First-principles data

1. monoclinic ordered ZnS₀.₄Se₀.₂Te₀.₄ (space group Cm, No. 8): Stillinger-Weber (force field) volume per atom 23.9 Å³ per atom
2. trigonal SnHfTe₄ (space group P3̄m1, No. 164), at 2 gigapascals: rev-vdW-DF2 volume per atom 29.3 Å³ per atom
3. La2CoPt3Ge4 (space group P-4m2), spins ferromagnetic: PBEsol volume per atom 18.6 Å³ per atom
4. MoCu2Al (space group P4/mmm): HSE06 volume per atom 13.2 Å³ per atom
5. beta-PbO₂ (space group P4₂/mnm, No. 136), (001) biaxial strain, ε = +1%: r2SCAN volume per atom 14.3 Å³ per atom [measured: unstrained PbO2 (P42/mnm): volume 13.88 Å³/atom (diffraction)]
6. hexagonal Co₃CeB₂ (space group P6/mmm, No. 191), (0001) biaxial strain, ε = +1%: PBEsol volume per atom 10.7 Å³ per atom [measured: unstrained Co3CeB2 (P6/mmm): volume 11.23 Å³/atom (diffraction)]
7. tetragonal Mo₅Ta₂Ti (space group I4/mmm, No. 139), +1.6% uniaxial deformation along [110]: PET-MAD-S 1.6 (machine-learned potential) volume per atom 16.4 Å³ per atom
8. PdTe (space group Fm-3m), +0.5% biaxial strain in the (001) plane: PBEsol volume per atom 21.0 Å³ per atom [measured: unstrained PdTe (P63/mmc): volume 21.17 Å³/atom (diffraction)]
9. orthorhombic Cu₄PdAg₃Hf₄ (space group Cmmm, No. 65): PET-MAD-S 1.6 (machine-learned potential) volume per atom 16.5 Å³ per atom
10. monoclinic Ni₅Co₃B₈ (space group Cm, No. 8): PET-OMat-S (machine-learned potential) volume per atom 7.9 Å³ per atom
11. monoclinic HgAg₂SiSe₂Te₂ (space group Pm, No. 6): r2SCAN volume per atom 28.5 Å³ per atom
12. tetragonal MnLi₂Cl₄ (space group I4̄2m, No. 121), moments aligned in the same direction: MS0 volume per atom 23.6 Å³ per atom
13. IBr3 (space group P-1), at 1 GPa: HSE06+D3 volume per atom 33.9 Å³ per atom
14. Te2O2SeS (space group Pm), +1% biaxial strain in the (001) plane: HSE06+D3 volume per atom 20.5 Å³ per atom
15. cubic BiPtS (space group P2₁3, No. 198): LAK volume per atom 23.0 Å³ per atom
16. tetragonal TeSe₂ (space group P4₁2₁2, No. 92): HSE06 volume per atom 31.6 Å³ per atom
17. monoclinic SbB₃N₄ (space group Cm, No. 8): r2SCAN+rVV10 volume per atom 11.7 Å³ per atom
18. Ga3Se3S (space group R-3m): LDA volume per atom 21.0 Å³ per atom
19. RhCu (space group I41/amd): MACE-MPA-0 (machine-learned potential) volume per atom 13.1 Å³ per atom
20. cubic Al₃Pu (space group Pm3̄m, No. 221): mBEEF volume per atom 18.4 Å³ per atom
21. tetragonal BiNiPd₆ (space group P4/mmm, No. 123), +2% uniaxial deformation along [001]: LDA volume per atom 14.8 Å³ per atom
22. coesite (SiO2) (space group C2/c), -1% biaxial strain in the (100) plane: non-SCC DFTB (tight binding) volume per atom 10.9 Å³ per atom [measured: unstrained SiO2 (C2/c): volume 11.45 Å³/atom (diffraction)]
23. monoclinic V₃MgO₈ (space group C2/m, No. 12): SevenNet-0 (machine-learned potential) volume per atom 12.6 Å³ per atom
24. orthorhombic Sc₄N₂Te₃ (space group Pnma, No. 62), +3% uniaxial deformation along [100]: PET-MAD-S 1.6 (machine-learned potential) volume per atom 23.0 Å³ per atom
25. cuprite (Cu₂O): BEEF-vdW volume per atom 13.8 Å³ per atom [measured: volume 12.96 Å³/atom (diffraction)]
26. tetragonal LiCoBa₂N (space group P4/mmm, No. 123): BEEF-vdW volume per atom 24.7 Å³ per atom
27. tetragonal Al₈PtIrFe₆ (space group I4/mmm, No. 139): PET-OMat-S (machine-learned potential) volume per atom 12.4 Å³ per atom
28. monoclinic Hf₂O₃ (space group C2/m, No. 12), +0.75% uniaxial deformation along [010]: PBEsol volume per atom 12.6 Å³ per atom
29. half-Heusler InLiGe: r2SCAN volume per atom 21.0 Å³ per atom
30. trigonal ordered Ga₀.₆₂₅Al₀.₃₇₅Te₀.₃₇₅Se₀.₆₂₅ (space group P3m1, No. 156), at 1 gigapascals: LDA volume per atom 24.9 Å³ per atom
31. orthorhombic AlCuS₂ (space group Pmn2₁, No. 31): PBEsol volume per atom 18.2 Å³ per atom [measured: AlCuS2 (I-42d): volume 18.38 Å³/atom (diffraction)]
32. rhombohedral In₂Mg₃O₆ (space group R3m, No. 160): HSE06 volume per atom 12.7 Å³ per atom